Simulation summary

Cu<sub>2</sub>BeBrCl<sub>3</sub> (Cm, no. 8), -2.4% biaxial strain in the (010) plane / RS-DDH / computed smallest direct gap 4.877 eV
GaInMgO<sub>4</sub> (R3m, no. 160), -1% biaxial strain in the (0001) plane / HSE06 / computed smallest direct gap 3.961 eV
Ca3GeN3 (R-3) / HSE06 / computed smallest direct gap 1.667 eV / m<sub>h</sub>* (harmonic average over directions) 1.131 mₑ
TiLi<sub>2</sub>N<sub>2</sub> (P-3m1, no. 164), on the lattice of Li2HfN2 / HSE06 / computed smallest direct gap 2.376 eV
Au3NbTe4 (P-43m) / LDA / computed smallest direct gap 1.200 eV
Cd<sub>3</sub>PBrI<sub>2</sub> (Pm, no. 6), on the lattice of Cd3PClI2 / HSE06 / computed smallest direct gap 2.133 eV
Ba<sub>3</sub>NP (P6<sub>3</sub>/mmc, no. 194) / vdW-DF-cx / computed smallest direct gap 0.829 eV
KCsP<sub>2</sub>O<sub>4</sub> (C2, no. 5) / LDA / computed smallest direct gap 2.846 eV
AlCa<sub>3</sub>AsO<sub>3</sub> (P6<sub>3</sub>/mmc, no. 194) / r2SCAN+D4 / computed smallest direct gap 1.380 eV
SnCa<sub>3</sub>F<sub>2</sub> (Cmcm, no. 63), +1.6% biaxial strain in the (001) plane / PBE0+SOC / computed smallest direct gap 2.092 eV
CsAuZrF6 (C2) / BEEF-vdW (remark: doubtful: it relaxed to a cell whose proportions differ from the given one's by over 8%) / computed smallest direct gap 1.931 eV
Cu2CdGeSSe3 (Cm), at 3 GPa / HSE12s / computed smallest direct gap 1.369 eV
ZnTiO<sub>3</sub> (zinc metatitanate) (Pnma, no. 62) / HSE06 / computed smallest direct gap 3.787 eV; vs expt.: ZnTiO3 (R-3): band gap 3.06 eV
Ga<sub>2</sub>InScN<sub>4</sub> (P2/m, no. 10), +3% uniaxial strain along [001] / GLLB-SC / computed smallest direct gap 1.903 eV
SiO<sub>2</sub> (silicon(IV) oxide) (P6<sub>3</sub>22, no. 182), +2.4% uniaxial strain along [0001] / PBEsol / computed smallest direct gap 5.521 eV; vs expt.: unstrained SiO2 (P42/mnm): optical gap 8.75 eV (single crystal, 290 K, optical absorption threshold)
Sn<sub>3</sub>CdPb<sub>2</sub>S<sub>6</sub> (C2/m, no. 12) / HSEsol / computed smallest direct gap 0.714 eV / m<sub>h</sub>* (harmonic average over directions) 0.160 mₑ
LaLuY2O6 (Pm), +1% uniaxial strain along [100], other dimensions held / DD-RSH-CAM / computed smallest direct gap 6.715 eV
HfTiO4 (P21/m), on the lattice of HfSnO4 / DD-r2SCANH / computed smallest direct gap 4.827 eV
GaAl<sub>3</sub>P<sub>2</sub>As<sub>2</sub> (Amm2, no. 38), -0.8% uniaxial strain along [100] / r2SCAN-L / computed smallest direct gap 1.708 eV
Sr3AsSb (Pmmn) / evGW@r2SCAN / computed smallest direct gap 1.436 eV
TiSiC<sub>2</sub> (R3m, no. 160), -0.5% uniaxial strain along [0001] / sX-LDA / computed smallest direct gap 1.964 eV
CdBe3S2Te2 (Pm) / B1WC / computed smallest direct gap 2.334 eV
AlPtTa (F-43m, no. 216) / HSE06 / computed smallest direct gap 1.214 eV
ScCsGeBr<sub>6</sub> (P312, no. 149) / r2SCAN+D3(BJ) / computed smallest direct gap 3.029 eV
Ga<sub>6</sub>InP<sub>7</sub> (R3m, no. 160) / HSE06 / computed smallest direct gap 2.027 eV
NaTlSSe (I212121) / r²SCAN / computed smallest direct gap 1.265 eV
SnSi<sub>2</sub> (I-4m2, no. 119), at 6 GPa / HSE12 / computed smallest direct gap 0.936 eV
GeSi4 (I-4m2) / GW (G0W0@r2SCAN) / computed smallest direct gap 1.144 eV
BaGaInS4 (P4/nbm) / AM05 / computed smallest direct gap 2.719 eV
AlY<sub>5</sub>N<sub>6</sub> (Cmmm, no. 65) / PBEsol / computed smallest direct gap 0.397 eV
Sr2PbO4-type dicadmium stannate / HSE06 / computed smallest direct gap 2.087 eV
GaIn<sub>5</sub>P<sub>4</sub>As<sub>2</sub> (P3m1, no. 156) / CAM-B3LYP / computed smallest direct gap 3.034 eV